First-principles data

1. SnPtS$_{4}$ [Imma]: PBEsol volume 21.9 Å³/atom
2. Au$_{6}$In [P4/mmm]: HSE06 density of states within about 0.2 eV of the Fermi level 0.280 states/eV per atom
3. MgAl$_{2}$Te$_{4}$ [P4/nbm]: r2SCAN energy of formation -0.54 eV/atom
4. ordered W$_{1.5}$Mo$_{0.5}$AlC [P3m1], in the unit cell of Nb$_{3}$MoAl$_{2}$C$_{2}$: r2SCAN mean distance to the nearest neighbour 2.326 Å, mean distance from the W site to its 3 nearest neighbours 2.146 Å
5. Ba$_{2}$RuH$_{6}$ [Fm-3m]: HSE06 volume 14.3 Å³/atom
6. WTa$_{3}$ [Immm]: r2SCAN lattice constant a 4.621 Å, lattice constant b 4.611 Å, lattice constant c 6.523 Å, density 17.36 g/cm³, mean distance to the nearest neighbour 2.824 Å, mean distance from Ta to its 8 nearest neighbours 2.826 Å
7. La2Co8AlGa [Immm]: r2SCAN volume 15.5 Å³/atom
8. BaPbZnO2Br2 [Cm]: LDA theoretical band gap 2.78 eV
9. KMgCuS$_{2}$ [P2/c]: HSE06 (remark: without LO-TO splitting) top optical phonon 407 cm-1
10. NiAu$_{2}$ [I4/mmm]: r2SCAN+SOC (remark: doubtful: the average over energy may be far from the value at the Fermi level itself, and can even change the other way) density of states within about 0.2 eV of the Fermi level 0.802 states/eV per atom
11. In$_{4}$Al$_{2}$NSb$_{2}$As$_{3}$ [Pm]: PET-OMat-S (machine-learned potential) longitudinal speed of sound in a polycrystal 4.092 km/s, transverse speed of sound in a polycrystal 2.232 km/s, elastic Debye temperature 247.1 K
12. TlSbF$_{4}$ [C2], +2% equibiaxial strain in (001), other strain components zero: HISS theoretical band gap 5.89 eV
13. Ti2Ga [Cmcm]: r2SCAN+SOC energy of formation -0.40 eV/atom; vs experimental value: Ti2Ga (P63/mmc): formation enthalpy -117 kJ/mol (give or take 0.015, by high-temperature direct synthesis calorimetry)
14. Mg$_{6}$SnS$_{8}$ [Fm-3m]: r2SCAN (remark: without LO-TO splitting) top optical phonon 364 cm-1
15. RuSi [Pnma]: PBEsol (remark: without LO-TO splitting) top optical phonon 434 cm-1
16. 10H-SiC [P3m1], biaxial ε$_{∥}$ = +0.5%, (10-10) plane: LAK theoretical band gap 2.75 eV; vs experimental value: unstrained SiC (3C): band gap 2.3 eV (indirect; same value listed for 0 K and room temperature)
17. BaMgSeS [Pmm2]: r2SCAN highest zone-centre vibration of the computed cell 321.1 cm⁻¹, energy of mixing from BaMgS2 and BaMgSe2 in the Pmmn structure 15.42 meV/atom
18. Sc$_{2}$AlN$_{3}$ [I4/mmm], biaxial ε$_{∥}$ = +1%, (001) plane: r2SCAN theoretical smallest direct gap 0.813 eV
19. NbSiC$_{2}$ [R3m]: PET-OMAD-S (machine-learned potential) bulk modulus 196 GPa
20. SrZnHgAl2 [Cmcm]: BLYP volume 23.6 Å³/atom
21. Ga$_{7}$P$_{3}$As$_{3}$Sb [R3m], +2.4% uniaxial deformation along [0001], cell otherwise fixed: PBEsol theoretical band gap 0.00 eV
22. CuGaAl [P4/nmm]: PBEsol volume 15.6 Å³/atom
23. Ca$_{3}$BeN$_{2}$O [P4/mmm]: B3LYP theoretical band gap 2.80 eV
24. Nb3V2Cr [P2/m]: PET-OMat-S (machine-learned potential) volume 15.6 Å³/atom